Crystal; Space group; Case; Theory; Remark; Result; observed
SrCaGe2; Amm2; -; optB88-vdW; -; "D(E) averaged from about 0.4 eV below to about 0.4 eV above EF 0.409 states/eV per atom; mixing enthalpy with respect to Cmcm SrGe and Cmcm CaGe 13.53 meV per atom"; -
Pb3HfTi2O9; P4mm; -; r2SCAN+rVV10; doubtful: it relaxed to a cell whose proportions differ from the given one's by over 8%; formation energy -2.7 eV/atom; -
Hf2ZrZn3Al6; C2/m; -; PET-MAD-S 1.6 (machine-learned potential); -; "transverse wave speed cT in a polycrystalline solid 3.313 km/s; elastic Debye temperature θD 428.8 K"; -
BaPbTe2; R-3m; -; MS1; -; calculated min. direct gap 1.873 eV; -
MgK2ZnH6; Fm-3m; -; r2SCAN+D4; -; electron effective mass 0.30 m₀; -
YScAlN3; P3m1; -; LDA; doubtful: it includes the strain energy of another functional's geometry; formation energy -1.8 eV/atom; -
InGa2N2As; Imm2; biaxially strained by -0.75% in the (001) plane; r2SCAN; -; lowest Γ-point phonon frequency excluding acoustic modes (imaginary reported as negative) 68.21 cm⁻¹; -
NiPdAg2O4; P2/m; biaxially strained by -1% in the (001) plane; PET-MAD-S 1.6 (machine-learned potential); -; atomic volume 12 A^3/atom; -
NaLaSn2O6; R3; on the lattice of NaLaTi2O6; HSE12s; -; calculated energy gap 5.9 eV; -
Cu3TaSeS2Te; Cm; -; TM; doubtful; electron effective mass 1.10 m₀; -
BaLaCd2Zn2; P-3m1; -; PBEsol; -; bulk elastic modulus 39 GPa; -
SiO2; I-42d; [110] axis strained uniaxially by +3%; BKS (force field); doubtful; atomic volume 17 A^3/atom; unstrained SiO2 (P3221): volume = 12.56 Å³/atom (diffraction)
Ca4N2ClI; R-3m; -; PBEsol; -; formation energy -1.5 eV/atom; -
wurtzite CdS; P63mc; +1% uniaxial strain along [0001]; PET-OMAD-S (machine-learned potential); -; atomic volume 25 A^3/atom; unstrained CdS (P63mc): volume = 25.12 Å³/atom (diffraction)
Sc2HfInC; P4/mmm; +1% uniaxial strain along [110]; r2SCAN+rVV10; -; calculated energy gap 0.0 eV; -
LiGeP; R3m; -; OFR2; -; electron effective mass 0.31 m₀; -
ScInN2; I4_1/amd; -; PBEsol; without LO-TO splitting; maximum zone-center phonon frequency (no LO-TO splitting) 506 cm⁻¹; -
RbCsZn2As2; P-3m1; -; HSE06; -; elastic Debye temperature θD 233.7 K; -
SrYSi4; I-4m2; in the SrYAl4 lattice; r2SCAN; -; calculated energy gap 0.0 eV; -
Sr2BiSbO6; R-3; 2 GPa; GW (G₀W₀@HSE06); -; calculated energy gap 4.0 eV; -
Ge2SnN4; R3m; -; PBEsol; -; lowest Γ-point phonon frequency excluding acoustic modes (imaginary reported as negative) 122.8 cm⁻¹; -
RuAu3; Pm-3m; -; BEEF-vdW; without LO-TO splitting; maximum zone-center phonon frequency (no LO-TO splitting) 152 cm⁻¹; -
NbIrCuPt; Pmmm; -; PBEsol+SOC; -; "D(E) averaged from about 0.2 eV below to about 0.2 eV above EF 0.915 states/eV per atom; mean Fermi velocity ⟨vF⟩ 3.044 10⁵ m/s"; -
CuAlTe2; R3m; [1-100] axis strained uniaxially by +3%; PET-OMAD-S (machine-learned potential); -; "strain energy 4.298 meV per atom; uniaxial stress (tension positive) 1.731 GPa"; -